Calculated properties

monoclinic La1 O1 Se1 in P2_1/c was studied in a Pourbaix diagram (r2SCAN+rVV10, with tabulated energies of ions and oxides), where its maximum percentage of non-O, non-H atoms lost to dissolution or gas evolution at pH 7 from −0.7 to 0.7 V equals 100 %, its volume ratio of oxygen-containing solid products to the parent phase at its least stable potential between −0.7 and 0.7 V at pH 7 equals 0.0 and its maximum aqueous decomposition free energy ΔG_pbx between −0.7 and 0.7 V at pH 7 equals 0.62 eV/atom.
orthorhombic Mg2 O4 Tc1 in Imm2 was studied in r2SCAN, where its net magnetization equals 0.00 μB/atom.
Within r2SCAN, orthorhombic Be6 Fe6 Hf1 in Immm is found to have a heat of formation of -0.14 eV/atom.
triclinic Ca2 Mn1 O6 Sb1 in P-1 was studied in r2SCAN+U+rVV10, where its maximum local moment m_max equals 3.35 μB, its μ0M equals 0.40 T and its energetic preference for ferromagnetism over the lowest-lying alternative ordering equals 1 meV per magnetic atom.
Within HSE06, CuAlCl4 in I-4 is found to have a computed smallest valence-to-conduction band separation at the same k-point of 4.76 eV. In the lab, CuAlCl4 (P-42c) shows an optical gap of 4.39 eV (powder, diffuse reflectance).
cubic Be1 Ni3 Y1 in Pm-3m was studied in r2SCAN, where its heat of formation equals -0.19 eV/atom.
Within r2SCAN, Ir2MnSn in I4/mmm is found to have a heat of formation of -0.33 eV/atom.
CaMgP2Se6 in R-3 was studied in r2SCAN+rVV10, where its net magnetization equals 0.00 μB/atom.
monoclinic O3 Sc1 V1 in Cc was studied in r2SCAN+U+rVV10, where its net magnetization equals 0.00 μB/atom.
hexagonal F1 La1 O1 in P-62m was studied in DD-RSH-CAM with spin-orbit coupling, where its computed band-gap energy equals 5.63 eV.
Cs2LiLuF6 in Fm-3m was studied in r2SCAN0, where its computed band-gap energy equals 10.76 eV.
Within r2SCAN, NbNiGe in Pnma is found to have a dissimilarity of the filled nickel d states to those of copper of 0.76 eV.
spinel MgNi2O4 was studied in r2SCAN, where its ρ_calc equals 4.95 g/cc, its cohesive energy of the solid equals 4.79 eV/atom and its DOS at the Fermi level equals 0.53 per eV per atom.
NaSiBO4 in P63 was studied in r2SCAN, where its net magnetization equals 0.00 μB/atom.
MgIn2Se4 in R-3m was studied in evGW0 from r2SCAN, where its smallest direct gap from eigenvalue self-consistent GW0 equals 1.87 eV.
Within PBE, tetragonal Cs1 Te2 Tl1 in I4/mcm is found to have a heat of formation of -0.54 eV/atom.
Within r2SCAN, orthorhombic Pt1 Si3 Y2 in Fmmm is found to have a heat of formation of -1.09 eV/atom.
monoclinic Ga3 P1 Se3 in Cm was studied in HSE06, where its net magnetization equals 0.00 μB/atom.
Within r2SCAN+U, orthorhombic Co1 Mg2 Mn1 O4 in Cmmm is found to have a ρ_calc of 4.78 g/cc and an energy relative to the most stable decomposition products of 22 meV atom⁻¹.
tetragonal Al3 Be1 La1 in I4mm was studied in r2SCAN, where its G-modulus equals 65 GPa and its modulus of elasticity equals 154 GPa.
rhombohedral As1 Ba1 Li1 P6 in R3 was studied in HSE06, where its computed smallest valence-to-conduction band separation at the same k-point equals 2.82 eV.
Within LDA, monoclinic Bi1 Cl1 Hg1 S2 in P2_1/m is found to have a computed smallest valence-to-conduction band separation at the same k-point of 1.55 eV.
hexagonal B1 Co4 Y1 in P6/mmm was studied in PBE, where its ρ_calc equals 7.52 g/cc, its energy relative to the most stable decomposition products equals 11 meV atom⁻¹, its cohesive energy of the solid equals 5.39 eV/atom and its DOS at the Fermi level equals 1.29 per eV per atom.
monoclinic Mn2 Na3 O4 in C2 was studied in r2SCAN (remark: the magnetic order is undecided), where its maximum local moment m_max equals 3.75 μB, its μ0M equals 0.10 T and its energetic preference for ferromagnetism over the lowest-lying alternative ordering equals -130.3 meV per magnetic atom.
Within PBE, Co2FeInSe4 in I212121 is found to have a maximum local moment m_max of 2.80 μB, a μ0M of 0.00 T, a magnitude of the spin polarisation P at the Fermi energy of 0.0 % and an energetic preference for ferromagnetism over the lowest-lying alternative ordering of -97 meV per magnetic atom.
Within r2SCAN, cubic Co1 O2 in Pa-3 is found to have a bulk modulus B of 298 GPa.
LiGaSi2N4 in Cmc21 was studied in HSE06, where its mean atomic volume equals 9.8 A^3/atom.
orthorhombic Cu2 S4 Si1 Zn1 in Pmn2_1 was studied in r2SCANh, where its heat of formation equals -0.73 eV/atom.
orthorhombic Li4 N2 Pd1 in Immm was studied in r2SCAN, where its mean atomic volume equals 12.9 A^3/atom.
Within r2SCAN, Li3Sr4As3F2 in R3m is found to have a net magnetization of 0.00 μB/atom.
Within DD-r2SCANH with spin-orbit coupling, tetragonal Au2 Cu1 Se4 Ta1 in P-42m is found to have a bandgap difference (lowest direct − fundamental, DD-r2SCANH) of 0.42 eV.
Within PBE, orthorhombic Cl3 Ti1 in Pnnm is found to have a net magnetization of 0.25 μB/atom.